Calculated properties

1. SiS2 (C2/c, monoclinic): r2SCAN+D3(BJ) length of lattice vector a 7.779 angstrom, unit-cell edge length b 9.575 angstrom, c lattice constant 5.489 angstrom, ρ 2.114 g/cm3, average nearest-neighbor distance ⟨d_NN⟩ 2.128 angstrom, mean nearest-neighbour (NN) distance of sulfur for a coordination number of 2 2.128 angstrom; vs measured: SiS2 (orthorhombic, Ibam): density = 2.04 g/cm³
2. BeZn3S2Se2 (R3m, rhombohedral), (11-20)-oriented surface, film thickness 9.5 Å: r2SCAN+D3(BJ)-ATM ionization potential 6.16 eV
3. Sc2Zr3C4 (scandium zirconium carbide) (C2/m, monoclinic): PET-OMat-S (machine-learned potential) K_0 140 GPa
4. TaB2 (tantalum boride) (P-3m1, trigonal), Cu_Ta defect, substituted fraction x = 1/18: GGA-PBEsol density of states N(E) averaged over approximately E_F ± 0.4 eV 0.285 states/eV per atom
5. Mg4RhNi (P4/mmm), (110) surface, 11.0 Å film: r²SCAN average nearest-neighbor distance ⟨d_NN⟩ 2.602 angstrom, slab thickness d between the centres of the outermost atoms 9.046 angstrom, minimum interatomic distance 2.465 angstrom
6. AlB2N3 (Pm, monoclinic), C_N defect (site 4 of 6), substituted fraction x = 1/36: rev-vdW-DF2 (remark: doubtful: it includes the strain energy of another functional's geometry) substitution energy 3.75 eV
7. hexagonal Ni3Sn, (10-10)-oriented surface, film thickness 4.5 Å: vdW-DF3-opt2 theoretical E_gap 0.00 eV; vs measured: bulk Ni3Sn (P63/mmc): band gap = 0 eV (metallic, no gap)
8. Hf2ZrTiTe8 (C2/m): r2SCAN+rVV10 density of states N(E) averaged over approximately E_F ± 0.4 eV 0.316 states/eV per atom
9. Li2HfBr6 (P-31m): r2SCAN+D3(BJ) m_h* (harmonic average over directions) 1.038 mₑ
10. V5MoSi2 (vanadium molybdenum silicide) (P-4m2, tetragonal), Fe_V defect (site 1 of 2), substituted fraction x = 1/20: r2SCAN+rVV10 density of states N(E) averaged over approximately E_F ± 0.4 eV 0.868 states/eV per atom
11. FeSeS (P21/c, monoclinic): GGA-PBEsol (remark: without LO-TO splitting) top zone-centre optical mode 421 cm-1
12. intermetallic TiPd2Au4 (C2/m, monoclinic), (100)-oriented surface, film thickness 9.0 Å: GGA-PBEsol density of states N(E) averaged over approximately E_F ± 0.2 eV 0.640 states/eV per atom
13. Sr6S5Se (C2/m, monoclinic), (010)-oriented surface, film thickness 12.7 Å: r2SCAN+rVV10 surface energy γ 1.05 J/m2
14. Ag2Ga2SSe3 (C2, monoclinic), (100)-oriented surface, film thickness 10.9 Å: HSE surface energy γ 0.58 J/m2
15. intermetallic MgZr2 (C2/m, monoclinic), (10-11)-oriented surface, film thickness 5.5 Å: DFT-LDA work function φ 3.70 eV
16. MgCd2Se3 (magnesium cadmium selenide) (Imm2, orthorhombic), (010)-oriented surface, film thickness 6.4 Å: GGA-PBEsol CBM depth below vacuum 4.05 eV
17. CuSbSe (Pnma, orthorhombic), (010)-oriented surface, film thickness 8.2 Å: GGA-PBEsol surface energy γ 0.43 J/m2
18. Ca2Nb3O8 (C2/m), neutral O vacancy (next to 2 Nb), 26-atom cell: AM05 density of states N(E) averaged over approximately E_F ± 0.4 eV 0.293 states/eV per atom
19. In8N3As5 (I-4m2), neutral N vacancy (site 1 of 2), 32-atom cell, from the pure elements: r2SCAN+D3(BJ)-ATM defect formation enthalpy ΔH_f 0.61 eV
20. La2Si2O7 (P1, triclinic), N_O defect (site 11 of 14), substituted fraction x = 1/28: GGA-PBEsol cell spin magnetic moment 1 μB
21. La3SO3 (R-3, rhombohedral): GW (G0W0 from HSE06) theoretical E_gap 1.51 eV
22. Ba3Au2Zn2As4 (P-3m1), Co substituting for Au, 1 in 6: r2SCAN0 cell spin magnetic moment 2 μB, largest single-site spin moment (m_max) 1.955 μB
23. Tl5Br4I (C2/m), (100) surface, 13.5 Å film: GGA-PBEsol ionization potential 5.32 eV
24. Zr2Mo2C3 (R3m): OFR2 density of states N(E) averaged over approximately E_F ± 0.4 eV 0.551 states/eV per atom